Calculated properties

AgGaSe₂O₈ (space group C2/m), vanadium substituting for selenium, 1/8 substitution / WC (remark: doubtful: the run may have ended in a false, metastable or unconverged electronic or spin state) / M_tot per cell 0.060 Bohr magnetons / largest local spin magnetic moment μ_spin 0.196 Bohr magnetons
CaPb₂Br₆, tellurium substituting for bromine (Te_Br) (next to 3 Pb) in a sheet, 1/18 substitution / DFT-PBEsol (remark: doubtful) / CBM depth below vacuum 6.19 eV
InGa2As3 (space group C2221), (110) surface, 16.5 Å film / DFT-HSE06 / E_vac − E_VBM 4.91 eV
MnWIr₆ (space group P-6m2) / WC (remark: not the ground state) / net magnetic moment μ 0.30 μ_B/atom
NbWMo₂Te₈ (space group P-6m2), iodine substituting for tellurium (I_Te) (site 4 of 4), 1/32 substitution / rVV10 (remark: doubtful: the cells may differ in a second way, such as a distortion that only some of them made, so their differences needn't come from the stated change) / DOS within ~0.4 eV of E_F 0.371 states/eV per atom
BaAu₂SnS₄ (space group C222₁), lead substituting for tin (Pb_Sn), 1/4 substitution / DFT-HSE06 / computed widest gap in the density of states around E_F 1.333 eV / computed ε(lowest unoccupied) − ε(highest occupied) 1.333 eV
Cu2HgBr3I (space group Cm), neutral Br vacancy (site 2 of 2), 35-atom cell, from the pure elements / PET-OMat-S (machine-learned potential) / formation energy 1.35 eV
potassium calcium chloride (space group Cmcm), neutral chlorine vacancy (V_Cl) (site 1 of 2), 30-atom host supercell, chemical potentials taken from the elemental phases / DFT (LDA) (remark: doubtful: it includes the strain energy of another functional's geometry) / formation energy 5.00 eV
ordered ZnS₀.₇₅Te₀.₂₅ (space group Cm) / DFT-PBEsol / computed widest gap in the density of states around E_F 0.855 eV / computed ε(lowest unoccupied) − ε(highest occupied) 0.855 eV
CrFePd6 (space group P4/mmm) / PBEsol+DMFT / computed energy gap 0.00 eV
Sr₄Al₆O₁₂S (space group I-43m) / DFT (LDA) / computed widest gap in the density of states around E_F 3.070 eV / computed ε(lowest unoccupied) − ε(highest occupied) 3.070 eV
Sr₂AlBiO₆(100) surface (space group I4/m), 5.6 Å thin film / DFT (LDA) (remark: doubtful: it includes the strain energy of another functional's geometry) / surface energy γ 1.30 J/m2
TaMn₂Si(110) surface (space group Fm-3m), 4.1 Å thin film / DFT-PBEsol / surface energy γ 2.58 J/m2
Rb₂NaMnH₆ (space group P-3m1), neutral manganese vacancy (V_Mn), 60-atom host supercell, chemical potentials taken from the elemental phases / DFT-HSE06 (remark: doubtful: it includes the strain energy of another functional's geometry) / formation energy 1.77 eV
Hf2CSn (space group R-3m), Zr substituting for Hf, 1 in 14 / DFT-r2SCAN / DOS within ~0.4 eV of E_F 0.428 states/eV per atom
Ti₃Au₂In (space group P4/mmm), neutral indium interstitial (Inᵢ), 24-atom host supercell, chemical potentials taken from the elemental phases / MACE-MPA-0 (machine-learned potential) / formation energy 3.69 eV
InAl2PSb2 (space group Imm2) / evGW@r²SCAN / computed energy gap 1.79 eV
Y₈RuCu₂(100) surface (space group C2/m), 8.1 Å thin film / HISS / DOS within ~0.2 eV of E_F 0.730 states/eV per atom
TiMo₄(10-11) surface (space group R-3m), 11.0 Å thin film / DFT-r2SCAN / DOS within ~0.2 eV of E_F 0.763 states/eV per atom
ScAu₂Si (space group Cmcm) / MACE-MPA-0 (machine-learned potential) / atomic volume 17.5 Å^3/atom
KInS(001) surface (space group Cmcm), 15.0 Å thin film / HISS / E_vac − E_VBM 3.87 eV
Sr₂Ca₃LaTe₆ (space group C2/m) / DFT-HSE06 / DOS within ~0.4 eV of E_F 0.221 states/eV per atom
Mn₄AuC₂As(11-20) surface (space group P-6m2), 4.4 Å thin film / DFT-HSE06 / WF 4.53 eV
angelellite (Fe₄As₂O₁₁) / SevenNet-l3i5 (machine-learned potential) (remark: not the ground state) / atomic volume 11.8 Å^3/atom [observed: volume 11.08 Å³/atom (diffraction)]